AM05 gives Ga₂AlN₃ in P6₃mc a V/N of 11.1 Å3/atom.

HSE06 gives PtAg2 in Cmcm a DOS near EF (about ±0.2 eV) of 0.204 states/eV per atom.

PBEsol gives Pb₂VO₄ in I4/mmm (keeping the Ba₂VO₄ lattice) a magnetization M of 0.13 Bohr magnetons per atom.

MACE-MPA-0 (machine-learned potential) predicts that MnCuAl in P4/nmm has a ΔEf of -0.25 eV per atom.

LDA predicts that Zn₂SnGeP₄ in I-4 (+3.6% [100]/[001] shear strain) has an energy relative to the unstrained structure of 5.259 meV atom⁻¹ and a shear stress component of 2.302 GPa.

r2SCAN+D3(BJ)-ATM predicts that Ti₂Ge₅C₇ in R3m (under biaxial strain of -2.4% in the (0001) plane) has an energy relative to the unstrained structure of 20.14 meV atom⁻¹ and an avg. in-plane stress (+ = tension) of -11.49 GPa.

sX-LDA gives Sr₄GeTe₅ in I4/mmm a theoretical band-gap energy of 1.41 eV.

PBEsol gives Ba2Ag5AsSe5S in Cm a theoretical smallest direct gap of 0.515 eV.

HSE06 gives VPd in Pmma (uniaxial [100] strain of +1.5%) a V/N of 13.8 Å3/atom.

HSE06 gives CdAlAsO in Pca2₁ a maximum zone-centre phonon frequency ω_max of the modelled cell of 684.7 cm^-1.

HSE06 gives LiCa₂NTe in P4/mmm a theoretical smallest direct gap of 1.345 eV.

PET-OMat-S (machine-learned potential) predicts that Cu₂SiS₃ in Cmc2₁ (under biaxial strain of +1.5% in the (010) plane) has a V/N of 18.1 Å3/atom.

r2SCAN predicts that Ir₃Ga₂Al in P4/mmm (under biaxial strain of -0.75% in the (001) plane) has an ε⊥ (normal to the (001) plane) of 1.263 %.

LAK gives GaAl₃PAs₃ in Cm (remark: doubtful: it includes the strain energy of another functional's geometry) a ΔEf of -0.59 eV per atom.

r2SCAN gives Y₄InAl₂N₇ in R3m (keeping the Sc₄InAl₂N₇ lattice) a mean nearest-neighbour (NN) spacing of 2.172 angstrom and an average of the 6 shortest interatomic distances from the Y site of 2.268 angstrom.

LDA gives TaNiCu₄ in F-43m (remark: doubtful: it includes the strain energy of another functional's geometry) a ΔEf of 0.03 eV per atom.

PBEsol gives HfTi₂N₂ in Immm (external pressure of 10 GPa) a lowest ω_opt(Γ) (< 0 if imaginary) of 165.7 cm^-1.

BLYP gives Na₂PdClBr₃ in Amm2 (remark: doubtful) a hole effective mass (harmonic mean over directions) of 2.644 m0.

PET-MAD-S 1.6 (machine-learned potential) predicts that Li2AgSn in F-43m (remark: without LO-TO splitting) has a highest Γ-point phonon frequency of 339 cm^-1.

PET-OMAD-S (machine-learned potential) gives Cs₂KRbAg₂Sb₂ in Pm a ΔEf of -0.36 eV per atom.

MACE-MPA-0 (machine-learned potential) gives Rb3P in P63/mmc a modulus of rigidity (Hill average) of 6.40 GPa, an E_VRH of 16.61 GPa, a single-crystal elastic constant C11 of 27.82 GPa, a single-crystal elastic constant C12 of 15.51 GPa, a single-crystal elastic constant C13 of 4.96 GPa and a single-crystal elastic constant C33 of 21.39 GPa.

LDA gives Al3GaSe6 in Cm a hole effective mass (harmonic mean over directions) of 0.443 m0 and a ΔE_mix vs. I41md Ga₂Se₃ and I41md Al₂Se₃ of 0.999 meV atom⁻¹.

PBEsol predicts that La2PtSi3 in Imm2 has a theoretical band-gap energy of 0.00 eV.

PBEsol gives RbNaLi2Te2 in P4mm a lowest ω_opt(Γ) (< 0 if imaginary) of 61.00 cm^-1, a mean high-frequency relative permittivity of 4.764 and a mean long-wavelength refractive index of 2.183.

r2SCAN gives RbCN in Pmmn (on the lattice of KCN) (remark: without LO-TO splitting) a highest Γ-point phonon frequency of 2158 cm^-1.

PBEsol predicts that Y₄Te₃S₄ in C2/m has a bulk modulus of 55 GPa.

r2SCAN predicts that Mg₂NiAg in P4/mmm has a product of resistivity and electron mean free path in the ab plane of 8.414 10⁻¹⁶ Ω m² and an out-of-plane (c-axis) ρλ product of 9.350 10⁻¹⁶ Ω m².

HSE06 gives K₂AcLaS₄ in P2/m a theoretical band-gap energy of 3.63 eV.

B3LYP gives α-PtO₂ in P6₃mc (under biaxial strain of +2% in the (0001) plane) a theoretical smallest direct gap of 3.774 eV.

In the lab, unstrained YNbO4 (monoclinic fergusonite, C2/c) shows a band gap of 4.56 eV (powder, 300 K, diffuse reflectance). PBE0 gives tetragonal YNbO4 in I41/a (+0.8% biaxial strain in the (001) plane) a theoretical smallest direct gap of 6.361 eV.

HSEsol predicts that Ti₂TaMo₃ in P4mm has a DOS near EF (about ±0.2 eV) of 0.833 states/eV per atom.

r2SCAN predicts that Rb₂TeO₄ in I4/mmm has a V/N of 16.1 Å3/atom.